First-principles data

Within DFT (PBEsol), rhombohedral silver bismuth diselenide (remark: doubtful: the gap is so narrow that the bands may be crossed or inverted) is found to have a calculated band gap Eg of 0.0 eV. In experiments on AgBiSe2 (P-3m1), the band gap is 0.6 eV (at an unstated temperature).

InGaScAlO6 (space group Cm, no. 8) (+2.4% (001) biaxial strain, out-of-plane dimension fixed) was studied in DFT (PBEsol), where its calculated band gap Eg equals 2.4 eV.